SCAN gives AlPt2Ti (P4/mmm) ((001) plane strained biaxially by -1%) an atomic volume of 14.2 Å3/atom.

HSE gives Ag3CuS2 (I41/a) a calculated E_gap of 2.01 eV. Experiment gives Ag3CuS2 (room-temperature tetragonal, I41/amd) a band gap of 1.05 eV (powder, 300 K, diffuse reflectance).

PET-MAD-S 1.6 (machine-learned potential) predicts that perovskite bismuth indate (Pna21) ((100) plane strained biaxially by +2.25%) has a strain energy E_s of 5.536 meV/atom and an average in-plane stress (σ_xx + σ_yy)/2 (tensile > 0) of 2.683 GPa.

rev-vdW-DF2 predicts that WTe2 (P-6m2) (-1.5% biaxial strain in the (0001) plane) has an electron effective mass of 0.42 m_e.